- barium fluoride in P4/nmm, No. 129: r²SCAN0 mean atomic volume 17.9 Å^3/atom [measured: BaF2 (Fm-3m): volume = 19.86 Å³/atom (diffraction)]